Simulation summary

formula  space group  case  expt.  method  remark  result
rhombohedral LaO$_{12}$SbY$_6$  R$\bar{3}$  -  -  LAK  -  CBM effective mass 1.29 mₑ
monoclinic Pb$_3$Se$_8$Sn$_5$  Cm  -  -  HSE  -  calculated energy gap 1.0 eV
monoclinic Cd$_2$S$_3$Se$_3$Zn$_4$  Pm  neutral missing Zn atom (site 2 of 4), 24-atom cell  -  HSE  doubtful: the run may have ended in a false, metastable or unconverged electronic or spin state  calculated largest gap near E$_F$ 2.206 eV; calculated energy of the lowest unoccupied state relative to the highest occupied state 0.000 eV
cubic AsCu$_3$S$_4$  P$\bar{4}$3m  C replacing S, 1 in 16  -  LDA  -  N(E) within ~0.4 eV of E$_F$ 0.409 states/eV per atom
CaScCuS2Te  Cmcm  neutral Ca vacancy, 36-atom cell, from the pure elements  -  r2SCAN+SOC  doubtful: it includes the strain energy of another functional's geometry  energy of formation 3.9 eV
SrCa11  P4/mmm  Ba substituting for Ca (site 3 of 5), 1 in 22  -  GGA-PBEsol  -  substitution energy E$_{sub}$ 0.1 eV
HfTiSSe3  -  sheet  -  HSE  -  ionization energy 5.9 eV
tetragonal CLa$_5$S$_4$(110) surface  I4/m  19.3 Å film  -  r²SCAN  -  mean nearest-neighbour distance 2.775 Å; film thickness (nucleus to nucleus) 18.15 Å; minimum interatomic distance 2.424 Å
tetragonal AuIn$_8$(101) surface  I4/mmm  8.2 Å film  -  WC  doubtful: it includes the strain energy of another functional's geometry  surface energy 0.4 J/m2
ilmenite-type O$_3$SiZn(11$\bar{2}$0) surface  -  7.1 Å film  -  HSE  -  surface energy 1.1 J/m2
trigonal NbS$_7$SeW$_3$  P3m1  -  -  r2SCAN+D3(BJ)  -  N(E) within ~0.4 eV of E$_F$ 0.204 states/eV per atom
Pb2FeNbO6  Amm2  neutral O interstitial, 30-atom cell  -  r²SCAN  not the ground state  N(E) within ~0.4 eV of E$_F$ 0.193 states/eV per atom; spin polarization ratio near the Fermi energy 38.75 %; total spin magnetic moment of the cell 13.08 μ_B; largest local spin magnetic moment μ$_{spin}$ 3.702 μ_B
GeSi11  C222  neutral Li interstitial, 24-atom cell, Ge-rich  -  LDA  doubtful: it includes the strain energy of another functional's geometry  energy of formation 0.1 eV
trigonal Nb$_3$Pt$_2$Ti$_4$(10$\bar{1}$0) surface  P$\bar{3}$m1  7.7 Å film  -  r²SCAN  -  surface energy 2.5 J/m2
tetragonal InMgZr$_2$  I4/mmm  -  -  r²SCAN  -  unit cell dimension a 4.427 Å; unit-cell parameter c 8.910 Å; density 6.117 g/cc; mean nearest-neighbour distance 3.130 Å; minimum interatomic distance 3.130 Å
orthorhombic NiO$_2$Sb(010) surface  C222$_1$  8.4 Å film  -  GGA-PBEsol  -  net magnetization 0.1 μB per atom
orthorhombic AgAuK$_2$O$_4$(010) surface  Amm2  10.7 Å film  -  HSE  -  EA 3.2 eV
cubic AlIrRhZn  F$\bar{4}$3m  Ni replacing Rh, 1 in 8  -  HSE  -  N(E) within ~0.4 eV of E$_F$ 0.214 states/eV per atom
tetragonal GaPSi$_2$  I$\bar{4}$2d  -  -  r²SCAN  -  average volume per atom 20 A^3/atom
Zr3TaS8  R-3m  -  -  r2SCAN+SOC  -  N(E) within ~0.4 eV of E$_F$ 0.306 states/eV per atom
La4Ni3O8  I4/mmm  Ru substituting for Ni (site 1 of 2), 1 in 6  -  HSE  -  N(E) within ~0.4 eV of E$_F$ 0.058 states/eV per atom; spin polarization ratio near the Fermi energy 29.76 %; total spin magnetic moment of the cell 6 μ_B; largest local spin magnetic moment μ$_{spin}$ 1.263 μ_B
monoclinic NbNi$_2$Pt$_6$(100) surface  C2/m  11.0 Å film  -  WC  doubtful: it includes the strain energy of another functional's geometry  surface energy 2.3 J/m2
tetragonal As$_2$CaLa$_2$(100) surface  P4/mbm  8.0 Å film  -  r²SCAN  -  surface energy 1.3 J/m2
BN  P-6m2  -  BN (F-43m): volume = 5.91 Å³/atom (diffraction)  vdW-DF3-opt2  -  average volume per atom 9 A^3/atom
kesterite Cu$_2$GeS$_4$Zn  I$\bar{4}$  Si replacing Ge, 1 in 4  -  r²SCAN  -  unit cell dimension a 5.298 Å; unit-cell parameter c 10.47 Å; mean distance between the dopant and its 4 nearest neighbours 2.155 Å; atomic volume change ΔΩ/Ω$_0$ -0.797 %
NbNiAs  -  (100) film, about 9 Å thick  -  HISS+SOC  -  calculated energy gap 0.0 eV
TiNbRh6In4  I4/mmm  -  -  WC  doubtful: it includes the strain energy of another functional's geometry  enthalpy of mixing ΔH$_{mix}$ from the P4/mmm end members TiRh$_3$In$_2$ and NbRh$_3$In$_2$ 23.18 meV per atom
Rb2NiCl5  I4mm  (100) surface, 10.5 Å film  -  HISS  -  largest local spin magnetic moment μ$_{spin}$ 1.073 μ_B
cubic Fe$_5$Hf  F$\bar{4}$3m  -  -  LDA  -  net magnetization 1.7 μB per atom
orthorhombic SeSr$_3$Te$_2$  Immm  -  -  GGA-PBEsol  -  lowest optical-branch frequency at the BZ center (negative for an imaginary mode) 62.67 cm⁻¹
Ca2Rh3As  R-3m  neutral Ca vacancy, 24-atom cell  -  rev-vdW-DF2  -  N(E) within ~0.4 eV of E$_F$ 0.642 states/eV per atom
tetragonal MgSe$_4$SiTl$_2$  I$\bar{4}$2m  -  -  DSH  -  calculated largest gap near E$_F$ 1.442 eV; calculated energy of the lowest unoccupied state relative to the highest occupied state 1.442 eV